HSE06 predicts that MgTaIr₂ (P4/mmm) has a volume of 15.6 Å³/atom.

PBEsol gives Ag (Fm-3m) (+1.5% biaxial strain in the (111) plane) (remark: doubtful: the k-mesh, or the interpolation on it, may be too coarse) a volume of 16.9 Å³/atom. When unstrained Ag (Fm-3m) is measured, the volume is 16.87 Å³/atom (diffraction).